DFT results

At the DFT (PBE) level, LaLuAl2O6 [I-42m] (+2% uniaxial strain along [110], other dimensions held) (remark: doubtful) shows a hole effective mass (harmonic mean over directions) of 1.181 m_e. At the DFT (r2SCAN) level, LaHgAl3 [No. 107] (remark: without LO-TO splitting) shows a top zone-centre optical mode of 343 cm^-1. According to DFT (r2SCAN), ordered Co2Si0.5Ge0.5 [No. 187] has a volume of 11 Å³ per atom. At the DFT (PBE) level, YTiS3 [Pm-3m] (remark: doubtful: it includes the strain energy of another functional's geometry) shows a ΔEf of -1.3 eV atom⁻¹. At the DFT (PBEsol) level, Sn3SSeTe [No. 107] (ε_biax = +2% in the (100) plane) shows a volume of 28 Å³ per atom. According to CHGNet 0.3.0 (machine-learned potential), TiNbO4 [No. 119] has a volume of 13 Å³ per atom. At the PET-MAD-S 1.6 (machine-learned potential) level, WTa3Si4 [Pmm2] (remark: doubtful: it relaxed to a cell whose proportions differ from the given one's by over 8%) shows a volume of 15 Å³ per atom. At the SevenNet-l3i5 (machine-learned potential) level, Zn3SSeTe [No. 156] (ε_biax = -3% in the (11-20) plane) shows a strain energy of 11.01 meV atom⁻¹ and an avg. in-plane stress (+ = tension) of -2.377 GPa. At the PET-OMAD-S (machine-learned potential) level, ordered Hf0.25Ti0.75O2 [No. 65] ([100] axis strained uniaxially by +1%) shows a volume of 11 Å³ per atom. At the MACE-MPA-0 (machine-learned potential) level, Cs2Ni3P2Br2 [No. 42] (external pressure of 2 GPa) shows a volume of 25 Å³ per atom. According to DFT (PBEsol), RbMnSb [No. 129] has a volume of 30 Å³ per atom. Measurements on it find a volume of 31.60 Å³/atom (diffraction). According to LAK, BaMgSe2 [R-3m] has a hole effective mass (harmonic mean over directions) of 0.432 m_e. At the SevenNet-l3i5 (machine-learned potential) level, Ba2HfZrO6 [P4/mmm] shows a volume of 15 Å³ per atom. At the PBE+D3(BJ) level, HfPtSe4 [P2/m] (+2.4% biaxial strain in the (100) plane) shows a distance from selenium to the furthest atom in its first coordination sphere of 2.688 angstrom and an ε⊥ (normal to the (100) plane) of -2.542 %. According to DFT (r2SCAN), 14H-SiC [P3m1] (+0.5% biaxial strain in the (10-10) plane) has a me* of 0.47 m_e. Experiment gives unstrained SiC (alpha, wurtzite, P63mc) an electron mass of 0.6 m_e (300 K). According to DFT (PBE), NiCu3 [No. 225] has a theoretical density of 8.869 g/cm³, a mean NN distance of 2.475 angstrom, a cell parameter a of 5.716 angstrom and a mean distance d_avg of the 8 nearest atoms from the Ni site of 2.475 angstrom. According to DFT (PBEsol), Ba2RuNbO6 [P4/mmm] (at 1.5 GPa) has a DOS near EF (about ±0.2 eV) of 0.301 states/eV per atom, a maximum site-projected spin moment of 0.054 Bohr magnetons and a spin polarization P close to the Fermi level of 4.57 %. At the DFT (PBEsol) level, HfMo2N3 [No. 71] shows a DOS near EF (about ±0.2 eV) of 0.455 states/eV per atom. According to DFT (PBEsol), ordered AlP0.5As0.5 [No. 160] ([0001] axis strained uniaxially by -3%) has a low-frequency dielectric constant of 11. According to DFT (PBE), MnFePtNi5 [No. 71] has a theoretical density of 10.39 g/cm³, a mean NN distance of 2.519 angstrom, a cell parameter a of 7.236 angstrom, a unit-cell parameter b of 7.272 angstrom and a c-axis lattice parameter of 7.278 angstrom. According to DFT (PBEsol), TiMoGe2Si2 [No. 5] has a volume of 14 Å³ per atom. According to DFT (PBEsol), ordered Ge0.25Si0.75O2 [No. 47] (shear strain of +0.75% between the [001] and [100] directions) (remark: without LO-TO splitting) has a top zone-centre optical mode of 913 cm^-1. At the GFN1-xTB (tight binding) level, Cu3AgBr4 [No. 215] (ε_biax = -1% in the (001) plane) shows a strain energy of 0.504 meV atom⁻¹ and an avg. in-plane stress (+ = tension) of -0.310 GPa. At the DFT (r2SCAN) level, SnGe2Si3N8 [No. 6] shows a lowest Γ-point phonon frequency excluding acoustic modes (imaginary reported as negative) of 87.02 cm^-1, an average electronic part of the relative permittivity of 4.545 and a static refractive index n(0) averaged over directions of 2.132.